With DFT (PBEsol), we obtain for VIr3 (Pm-3m) a mean atomic volume of 13.7 Å³ per atom. As measured, it has a volume of 13.83 Å³/atom (diffraction).
Calculations on B1 AlAs with MACE-MPA-0 (machine-learned potential) yield a mean atomic volume of 18.4 Å³ per atom. In experiments on AlAs (F-43m), the volume is 22.67 Å³/atom (diffraction).
Calculations on rhombohedral Sb (R-3m) with PBE+D3(BJ) yield a mean atomic volume of 29.6 Å³ per atom. Experimentally, it has a volume of 29.99 Å³/atom (78 K, diffraction).
Calculations on InLiSe (P4/mmm) with MACE-MPA-0 (machine-learned potential) yield a mean atomic volume of 26.3 Å³ per atom.
With DFT (r2SCAN), we obtain for Y3AlO6 (R3) a mean atomic volume of 12.6 Å³ per atom.
With GFN1-xTB (tight binding), we obtain for PbSi₄C₂Ge₃ (R3m) a mean atomic volume of 18.3 Å³ per atom.
Calculations on MgSiO₃ (C2/m) ((100)-plane biaxial strain: -3%) with DFT (LDA) yield a mean atomic volume of 9.4 Å³ per atom. As measured, unstrained MgSiO3 (Pbca) has a volume of 10.41 Å³/atom (diffraction).
Calculations on fcc Pd with DFT (LDA) yield a mean atomic volume of 14.2 Å³ per atom. When it is measured, the volume is 14.75 Å³/atom (diffraction).
With rSCAN, we obtain for ordered Sn₀.₂₅Ge₀.₂₅Si₀.₅O₂ (Pmmm) (+0.8% strain applied along the [010] axis) a mean atomic volume of 9.3 Å³ per atom.
With DFT (PBEsol), we obtain for SrSc₂TiO₆ (R32) a mean atomic volume of 12.5 Å³ per atom.
With PET-OMAD-S (machine-learned potential), we obtain for nitratine (NaNO3) (R-3c) (-1.5% biaxial strain in the (11-20) plane) a mean atomic volume of 12.2 Å³ per atom. Measurements on unstrained NaNO3 (R-3c) find a volume of 12.48 Å³/atom (293 K, diffraction).
Calculations on SiO₂ (Fd-3m) (under 4.5 GPa) with DFT (PBEsol) yield a mean atomic volume of 16.6 Å³ per atom. Measurements on SiO2 (Fd-3m) at ambient pressure find a volume of 15.04 Å³/atom (diffraction).
With MACE-MPA-0 (machine-learned potential), we obtain for Mn₂Fe₂Co₁₀NiPd (I4/mmm) ((001)-plane biaxial strain: +1%) a mean atomic volume of 11.7 Å³ per atom.
Calculations on In2S3 (R-3m) (-0.75% biaxial strain in the (0001) plane) with PBE+D3(BJ) yield a mean atomic volume of 21.9 Å³ per atom. Experiment gives unstrained In2S3 (R-3c) a volume of 21.83 Å³/atom (diffraction).
With DFT (PBEsol), we obtain for ordered Na₀.₅Li₀.₅Ba₃N (P-6m2) ((0001)-plane biaxial strain: +3%) a mean atomic volume of 42.8 Å³ per atom.
Calculations on ThCr2Si2-type SrCo₂P₂ with TPSS yield a mean atomic volume of 16.4 Å³ per atom. Measurements on it find a volume of 16.71 Å³/atom (diffraction).
Calculations on ordered CaZr₀.₅Ti₀.₅O₃ (Pmm2) with DFT (PBEsol) yield a mean atomic volume of 13.1 Å³ per atom.
With DFT (PBEsol), we obtain for Rh₂CdSn (Fm-3m) (under 7.5 GPa) a mean atomic volume of 15.5 Å³ per atom.
With DFT (PBEsol), we obtain for BiP (R3m) a mean atomic volume of 24.7 Å³ per atom.
With DFT (PBEsol), we obtain for MgZn5O6 (R3) (-1% biaxial strain in the (0001) plane) a mean atomic volume of 11.7 Å³ per atom.
With DFT (PBE), we obtain for ordered Ga₀.₅Al₁.₅BP₃ (Cm) a mean atomic volume of 17.5 Å³ per atom.
Calculations on rock-salt ZnTe with rSCAN yield a mean atomic volume of 23.4 Å³ per atom. Experimentally, ZnTe (F-43m) has a volume of 28.22 Å³/atom (diffraction).
With DFT (PBEsol), we obtain for ordered Hf₀.₂₅Zr₀.₇₅N (Pm-3m) a mean atomic volume of 11.7 Å³ per atom.
Calculations on ScInO₃ (R3c) with CHGNet 0.3.0 (machine-learned potential) yield a mean atomic volume of 12.6 Å³ per atom.